DFT results

calcium magnesium nitride (CaMg5N4) [P63/mmc, hexagonal] by HSE -> theoretical band gap 1.01 eV
Mg3Mo8O33Zn5 [Pm, monoclinic] by r²SCAN -> ρ 4.36 g/cm^3, ΔE vs. competing phases 40 meV per atom, atomization energy per atom 5.18 eV atom⁻¹
orthorhombic perovskite CoLuO3(301) surface, NSP calculation by r²SCAN (remark: may be polar) -> γ_surf 2.02 J/m^2
lithium niobium sulfide (LiNb2S4) [Pnnm, orthorhombic] by r2SCAN+rVV10 -> compression modulus 64 GPa
low-temperature AsLi3O4 by HSE -> theoretical band gap 6.55 eV
V2Ga5 [P4/mbm], (110) surface by r2SCAN+rVV10 -> γ_surf 1.77 J/m^2
CHfO2Sc2(10-10) surface [P63/mmc, hexagonal] by r²SCAN -> γ_surf 1.63 J/m^2
Ba4Ag2As2SeS [P-3m1] by r2SCAN+rVV10 -> modulus of elasticity in shear 30 GPa, Young's modulus of elasticity 75 GPa
CLu2O5 [C2/c, monoclinic] by r²SCAN -> modulus of elasticity in shear 72 GPa, Young's modulus of elasticity 186 GPa
lanthanum hafnium tantalum oxide (LaHfTaO6) [Pna21, orthorhombic] by r²SCAN -> compression modulus 171 GPa
BaTiN2 [P4/nmm], (001) surface by r²SCAN -> H2 adsorption energy ΔE_ads in the molecular state from r2SCAN -0.09 eV
AsGe [Cmce, orthorhombic] by HSE -> theoretical minimum direct energy gap 1.64 eV, theoretical band gap in the presence of spin-orbit coupling 1.54 eV [experiment: AsGe (monoclinic layered, C2/m): band gap 0.8 eV (single crystal, 77 K, scanning tunnelling spectroscopy)]
lithium neodymium aluminum oxide (LiNd4AlO8) [Cmmm, orthorhombic] by r²SCAN -> V/N 12.2 Å³ per atom
intermetallic K2NaAu [Cmcm, orthorhombic] by r2SCAN+rVV10 -> V/N 39.6 Å³ per atom
chromium protactinium oxide (Cr2Pa2O11) [R-3m, rhombohedral] by r²SCAN -> reaction energy for O2 evolution 0.08 eV per molecule, first-stage gravimetric O2 release capacity 2.6 %
magnesium tungsten oxide (Mg3WO6) [R-3, rhombohedral] by r²SCAN -> theoretical band gap 3.76 eV
Cs3TlW2S8 [Pc] by HSE06+D3 -> net spin moment 0.00 μB per atom
ordered Mg0.7Cd0.3O [P4/mmm, tetragonal] by HSE -> theoretical band gap 1.51 eV
cesium tantalum niobium sulfide (CsTa18Nb4S4) [P4/mmm, tetragonal] by r²SCAN -> net spin moment 0.00 μB per atom
palladium zinc boride (Pd9Zn3B) [P-3m1, trigonal] by r²SCAN -> V/N 14.2 Å³ per atom
intermetallic SrSc8Mg23(110) surface [P4/mmm, tetragonal] by r²SCAN -> γ_surf 0.96 J/m^2
intermetallic ScNiCu2 [Pmmn, orthorhombic] by r²SCAN -> ρ 7.19 g/cm^3, ΔE vs. competing phases 44 meV per atom, atomization energy per atom 4.38 eV atom⁻¹, electronic DOS g(E_F) 0.39 per eV per atom
lithium magnesium rhodium fluoride (LiMg4RhF12) [Cmm2, orthorhombic], (010) face by r²SCAN -> γ_surf 0.80 J/m^2
yttrium zinc nitride (Y2Zn3N4) [P21/m, monoclinic] by HSE -> theoretical band gap 2.60 eV
sodium copper ruthenium oxide (NaCu3Ru4O12) [Im-3, cubic] by r²SCAN -> ρ 6.69 g/cm^3, ΔE vs. competing phases -6 meV per atom, atomization energy per atom 4.73 eV atom⁻¹, electronic DOS g(E_F) 0.25 per eV per atom
zinc titanium oxide (Zn2Ti3O8) [P21/c, monoclinic], (010) face by r²SCAN -> γ_surf 1.13 J/m^2
HfSnSe4 [P2/m] by r2SCAN+rVV10 -> V/N 26.0 Å³ per atom
lithium iridium germanide (LiIr3Ge2) [Pnma, orthorhombic], (210) face by r²SCAN -> electron work function 4.65 eV
Lu7O48SbSnW11 [P1, triclinic] by r²SCAN -> V/N 19.7 Å³ per atom
Al3SiTe2 [R3m] by r2SCAN+rVV10 -> net spin moment 0.00 μB per atom
barium platinum hydride (Ba2PtH4) [I4/mmm, tetragonal] by r2SCAN+rVV10 -> V/N 17.0 Å³ per atom
Zr2SnSi3 [Cmcm] by r²SCAN -> V/N 18.6 Å³ per atom